DFT results

Task: estimate the revPBE result for MgZnO2 (R-3m) (-2.4% biaxial strain in the (0001) plane, other dimensions held).
Answer: calculated smallest direct gap 2.927 eV
As measured, MgZnO2 (alloy, P63mc) has a band gap of 4.5 eV (film).

Q: What does HSE06@PBE give for a sheet of WMo3S8 (+3% uniaxial strain along a shortest lattice vector)?
A: The calculated smallest direct gap is 2.069 eV.

Q: What does r2SCANh give for InAl2N3 (P3m1)?
A: The calculated smallest direct gap is 2.272 eV.

Task: estimate the rev-vdW-DF2 result for GeSnS2 (Pma2).
Answer: calculated smallest direct gap 0.708 eV

Q: What does HSE06@PBE give for GeBi2Sb2Te7 (P3m1) (-1.5% biaxial strain in the (0001) plane) (remark: doubtful: the step to a band edge, which was taken from another method's bands, may not hold here)?
A: The calculated smallest direct gap is 0.510 eV.

Q: What does DFT-r2SCAN give for CsAlSiO4 (P6_3)?
A: The calculated smallest direct gap is 5.423 eV.

Q: What does HSE06@PBE give for MgCd2ZnS4 (P3m1)?
A: The calculated smallest direct gap is 2.636 eV.

Q: What does DFT-PBEsol give for InGaN2 (Cm)?
A: The calculated smallest direct gap is 0.589 eV.
In experiments on In0.5Ga0.5N (alloy, wurtzite, P63mc), the band gap is 1.75 eV (film, 295 K, optical absorption).